{"compound": "barium fluorosilicate", "space_group": "No. 148", "method": "LDA", "hole effective mass (harmonic mean over directions) [m₀]": 2.460}
{"compound": "stannite Cu2CdSnS4", "space_group": "I-42m", "system": "-0.5% uniaxial strain along [100]", "method": "HSE", "volume [A^3/atom]": 21}
{"compound": "GaNbF3", "space_group": "No. 221", "method": "vdW-DF-cx", "DOS within ~0.2 eV of EF [states/eV per atom]": 1.231}
{"compound": "strontium iron niobate", "space_group": "No. 12", "system": "under uniaxial strain of -1.2% in the [010] direction", "method": "HSE", "remark": "not the ground state", "volume [A^3/atom]": 12}
{"compound": "ordered AgCNTe0.75S0.25", "space_group": "No. 6", "method": "HSE", "remark": "doubtful", "Im(ñ) at 589 nm": 0.000}
{"compound": "CoAsS", "space_group": "Pmn21", "expt.": "CoAsS (Pca21): volume 14.49 Å³/atom (diffraction)", "method": "r²SCAN", "volume [A^3/atom]": 15}
{"compound": "Cu2AlInO4", "space_group": "R-3m", "system": "on the lattice of Cu2InGaO4", "method": "r²SCAN", "Voigt–Reuss–Hill shear modulus [GPa]": 49.25, "aggregate Young's modulus Y (VRH) [GPa]": 131.6, "C11 [GPa]": 177.5, "C12 [GPa]": 79.77, "C13 [GPa]": 91.16}
{"compound": "VCu2AgSe4", "space_group": "No. 111", "method": "r²SCAN", "remark": "doubtful", "electron band mass [m₀]": 2.00}
{"compound": "VTiZr4N6", "space_group": "No. 38", "method": "r²SCAN", "DOS within ~0.4 eV of EF [states/eV per atom]": 0.390}
{"compound": "AlCuSiTe4", "space_group": "No. 82", "method": "HSE", "volume [A^3/atom]": 30}
{"compound": "yavapaiite-type SrGeP2O8", "space_group": "No. 12", "system": "(001)-plane biaxial strain: +2.4%, cell clamped out of plane", "method": "HSE", "strong-absorption onset (α = 10 μm⁻¹) [eV]": 7.127, "reflectance at 589 nm [%]": 5.755, "refractive index at 589 nm": 1.631, "Im(ñ) at 589 nm": 0.000, "refractive index at 193 nm": 1.839, "Im(ñ) at 193 nm": 0.006}
{"compound": "C3H9ClSn", "space_group": "No. 11", "system": "at 1 GPa", "method": "HSE06+BSE", "EB of the lowest-lying direct exciton [eV]": 1.444, "first bright exciton energy EX [eV]": 4.758, "refractive index n at 589 nm with electron-hole interaction": 1.812}
{"compound": "Pb2GeBr6", "space_group": "R-3m", "method": "HSE", "calculated Eg [eV]": 2.9}
{"compound": "PdCoFe2", "space_group": "No. 65", "system": "under biaxial strain of +0.5% in the (001) plane", "method": "r²SCAN", "DOS within ~0.2 eV of EF [states/eV per atom]": 0.535, "near-EF spin polarization [%]": -53.54, "largest atomic spin magnetic moment [μ_B]": 3.063}
{"compound": "CoGdGe3", "space_group": "No. 107", "method": "SevenNet-l3i5 (machine-learned potential)", "C44 [GPa]": 16.38, "Poisson's ratio (Hill)": 0.397, "vL (polycrystal) [km s⁻¹]": 4.033, "vt (polycrystal) [km s⁻¹]": 1.664, "θD from elastic constants [K]": 213.2}
{"compound": "GaFe2C", "space_group": "No. 187", "system": "under biaxial strain of -2% in the (10-10) plane", "method": "PBEsol+DMFT", "calculated Eg [eV]": 0.0}